According to DFT (PBEsol), lutetium niobate [P$\bar{4}$m2, no. 115] has a min. optical phonon freq. at Γ (imag. as negative) of -175.2 cm-1. According to r2SCAN meta-GGA, BaPbZr$_{2}$O$_{6}$ [Pmm2, no. 25] (uniaxial strain ε = +3% along [001]) has a m$_{e}$* of 0.68 mₑ. According to r2SCAN meta-GGA, bcc tungsten has a density of states N(E) averaged over approximately E$_{F}$ ± 0.2 eV of 0.392 states/eV per atom and a Fermi velocity averaged over the Fermi surface of 8.737 10⁵ m/s. According to DFT (PBE), Cr$_{2}$WMoN$_{4}$ [P3m1, no. 156] (biaxially strained by -1% in the (0001) plane) has a relative change in the (0001) interplanar spacing of 0.491 %. At the MACE-MPA-0 (machine-learned potential) level, HfZr$_{2}$Nb$_{2}$O$_{10}$ [R$\bar{3}$m, no. 166] (remark: without LO-TO splitting) shows a top zone-centre optical mode of 543 cm-1. According to SevenNet-l3i5 (machine-learned potential), La$_{2}$PtAlSn$_{2}$ [Imm2, no. 44] (biaxially strained by +2.4% in the (001) plane) has an E$_{strain}$ of 6.264 meV atom⁻¹ and an average in-plane normal stress (+ tensile, − compressive) of 1.473 GPa. According to GFN1-xTB (tight binding), InAlP$_{2}$ [P$\bar{4}$m2, no. 115] (uniaxial strain ε = +1% along [001]) has an E$_{strain}$ of 0.377 meV atom⁻¹ and a uniaxial tensile stress (negative in compression) of 0.510 GPa. At the DFT (PBE) level, SrPbZrSnO$_{6}$ [Pm, no. 6] (using the SrPbZrTiO$_{6}$ cell parameters) shows a m$_{e}$* of 0.53 mₑ. At the DFT-LDA level, calcite-type iron borate [R$\bar{3}$c, no. 167] (AFM, alternating (0001) planes) shows a highest spin magnetic moment among all atomic sites of 3.703 μ_B. Experimentally, FeBO3 (R-3c) has an ordered moment of 4.7 μB (for Fe, at 77 K). At the r2SCAN meta-GGA level, SnGeSeTe [R3m, no. 160] shows a m$_{h}$* (harmonic average over directions) of 0.123 mₑ. At the LAK level, moschelite (mercurous iodide) (uniaxial strain ε = +0.75% along [100]) shows a calculated smallest direct gap of 2.239 eV. According to DFT (PBEsol), HfZrC$_{2}$ [P4/mmm, no. 123] has a ΔH$_{f}$ of -0.98 eV per atom. At the MEAM (force field) level, AgZr$_{2}$ [I4/mmm, no. 139] shows an energy relative to the Cmmm phase of -46.91 meV atom⁻¹. According to DFT (PBE), SnGe$_{2}$O$_{6}$ [C2, no. 5] (biaxially strained by +1% in the (010) plane) has a calculated band-gap energy of 2.50 eV. At the r2SCAN meta-GGA level, Cu$_{2}$PdSn [P2$_{1}$/m, no. 11] (biaxially strained by +1% in the (001) plane) shows a unit-cell edge length a of 4.847 Å, a unit-cell parameter b of 4.495 Å, a cell parameter along the c axis of 5.472 Å, a density of 9.814 g/cm3, a mean nearest-neighbour (NN) spacing of 2.620 Å and a shortest Pd–neighbor distance in the first coordination shell of 2.719 Å. According to DFT-LDA, t-zirconia has a total (electronic + ionic) dielectric constant of 39.0. In the lab, it shows a static permittivity of 26 (tetragonal, ceramic, 298 K, at 100 kHz). According to r2SCAN meta-GGA, face-centered cubic palladium has an atomic volume of 14.9 Å^3/atom. Experimentally, it has a volume of 14.71 Å³/atom (diffraction). According to SCAN, As$_{5}$SbSe$_{4}$Te$_{5}$ [Cm, no. 8] (remark: doubtful: the gap is so narrow that the bands may be crossed or inverted) has a calculated band-gap energy of 0.06 eV. At the PBEsol+SOC level, LuYOsAu [F$\bar{4}$3m, no. 216] shows a density of states N(E) averaged over approximately E$_{F}$ ± 0.2 eV of 0.514 states/eV per atom and a Fermi velocity averaged over the Fermi surface of 6.047 10⁵ m/s. At the DFT (PBEsol) level, Zr$_{4}$S$_{5}$Se$_{3}$ [Cm, no. 8] shows a ΔH$_{f}$ of -1.48 eV per atom. According to r2SCAN meta-GGA, SeMoO$_{6}$ [P4/mmm, no. 123] (under an applied pressure of 7.5 GPa) has an atomic volume of 12.2 Å^3/atom. According to MACE-MPA-0 (machine-learned potential), Mn5Co3Pt2 [P4/mmm] has an atomic volume of 13.2 Å^3/atom. At the rSCAN level, VNbO4 [P-421m] (no spin) shows a density of states N(E) averaged over approximately E$_{F}$ ± 0.4 eV of 0.703 states/eV per atom. At the MACE-MPA-0 (machine-learned potential) level, MgPd3 [Cmmm] (-2.4% uniaxial strain along [001]) shows an E$_{strain}$ of 2.305 meV atom⁻¹ and a uniaxial tensile stress (negative in compression) of -2.095 GPa.